Computed values

monoclinic Ge2 N4 Sn1 [P2₁/m] by PET-MAD-S 1.6 (machine-learned potential) -> volume 14 Å^3/atom
monoclinic Cr2 N5 Nb3 [C2/m] by DFT (PBE) -> volume 10 Å^3/atom
rhombohedral Mg1 N2 Si1 [R3m] by PBE+D3(BJ) -> volume 11 Å^3/atom
low quartz (SiO₂), biaxial ε∥ = -2%, (0001) plane by PET-OMat-S (machine-learned potential) -> volume 13 Å^3/atom [measured: unstrained SiO2 (P3221): volume = 13.03 Å³/atom (diffraction)]